{"compound": "B1 CdO", "method": "rVV10", "ΔE_f [eV per atom]": -1.20, "expt.": "formation enthalpy = -258.2 kJ/mol (monteponite)"}
{"compound": "ErBiW2O9", "space_group": "Pnma", "method": "HSE06", "remark": "4f levels left out", "calculated band-gap energy [eV]": 4.23}
{"compound": "zincblende ZnS", "space_group": "F-43m, no. 216", "method": "PBEsol", "calculated band-gap energy [eV]": 2.09, "expt.": "band gap = 3.54 eV (β, 300 K)"}
{"compound": "MgFe2O4", "space_group": "Imma", "method": "vdW-DF2", "magnetic moment per atom [μB/atom]": 0.01, "expt.": "MgFe2O4 (spinel, Fd-3m): saturation moment per atom = 0.157 μB"}
{"compound": "WCl4 (tungsten chloride)", "space_group": "C2/m, no. 12", "method": "HSE06+D3", "calculated minimum direct band gap [eV]": 1.27}
{"compound": "TiOCl", "space_group": "Pmmn, no. 59", "method": "HSE06+D3", "remark": "in its own antiferromagnetic order", "magnetic moment per atom [μB/atom]": 0.00}
{"compound": "MgCa2Si2O7", "space_group": "P-421m, no. 113", "system": "structure relaxed with r2SCAN+rVV10", "method": "r²SCAN", "optical dielectric constant": 2.76}
{"compound": "pyrite-type MnTe2", "space_group": "Pa-3", "method": "HSE06", "average volume per atom [Å^3/atom]": 28.4, "expt.": "volume = 27.89 Å³/atom (diffraction)"}
{"compound": "MgNb2O6 (magnesium niobium oxide)", "space_group": "Pbcn, no. 60", "method": "r²SCAN+D3", "average volume per atom [Å^3/atom]": 11.2, "expt.": "volume = 11.31 Å³/atom (diffraction)"}
{"compound": "Rb4Ge(P2Se6)2", "space_group": "Pca21", "method": "AM05", "remark": "it relaxed far from the starting structure", "ΔE_f [eV per atom]": -0.56}
{"compound": "BiTeI", "space_group": "P3m1, no. 156", "method": "revPBE", "remark": "it relaxed far from the starting structure; of the electrons alone, at long wavelengths", "n": 2.58, "n_max − n_min": 1.33}
{"compound": "InTe (indium telluride)", "space_group": "Fm-3m, no. 225", "method": "BLYP", "TO phonon frequency at Γ [cm⁻¹]": 51.6}
{"compound": "ZnWO4", "space_group": "P2/c", "method": "r²SCAN+D4", "maximum phonon frequency at Γ with the non-analytical term correction [cm⁻¹]": 906}
{"compound": "rutile ZnF2", "method": "AM05", "elastic stiffness coefficient c33 [GPa]": 193, "elastic stiffness coefficient c44 [GPa]": 34.1, "elastic stiffness coefficient c66 [GPa]": 77.6, "expt.": "C33 = 192.2 GPa, C44 = 39.5 GPa, C66 = 80.7 GPa"}
{"compound": "LaVO4 (lanthanum vanadium oxide)", "space_group": "P21/c, no. 14", "method": "HSE06", "remark": "without LO-TO splitting", "ω_max(Γ) [cm⁻¹]": 920, "expt.": "highest zone-centre phonon = 881 cm⁻¹ (monazite, infrared)"}
{"compound": "intermetallic YNiAl", "space_group": "P-62m, no. 189", "method": "BEEF-vdW, with its ensemble's spread", "ΔE_f [eV per atom]": -0.62}